DFT results

| Crystal | Space group | Method | Atomic volume [Å^3/atom] | measured |
|---|---|---|---|---|
| Ca3Au8 | Im-3m | DFT (PBEsol) | 21.8 | - |
| Ag3BO3 | R-3c | DFT (PBE) | 14.4 | volume 13.59 Å³/atom (diffraction) |